How well do first-principles methods describe Sr(NH2)2 (I41/amd)?

Volume. Calculations give 11.77 Å³/atom with r²SCAN, 11.62 Å³/atom with PET-MAD-S 1.6 (machine-learned potential), 11.47 Å³/atom with GGA-PBEsol, 12.35 Å³/atom with SevenNet-0 (machine-learned potential), 11.91 Å³/atom with HSE and 11.92 Å³/atom with optPBE-vdW. Experiment gives 11.58 Å³/atom (diffraction).

Density. Calculations give 2.384 g/cm³ with HSE and 2.41 g/cm³ with r²SCAN. In the lab it is 2.45 g/cm³ (anatase type, pycnometry).

Lattice constant a. Calculations give 5.477 Å with HSE. Measurements give 5.451 Å.

Lattice constant c. Calculations give 11.12 Å with HSE. In the lab it is 10.91 Å (diffraction).

Formation energy. Calculations give -0.632 eV/atom with PET-MAD-S 1.6 (machine-learned potential), -0.626 eV/atom with HSE, -0.648 eV/atom with GGA-PBEsol, -0.645 eV/atom with SevenNet-0 (machine-learned potential), -0.61 eV/atom with optPBE-vdW and -0.644 eV/atom with r²SCAN. Measurements give -83.2 kcal/mol, or -0.515 eV/atom (formation enthalpy, 298 K).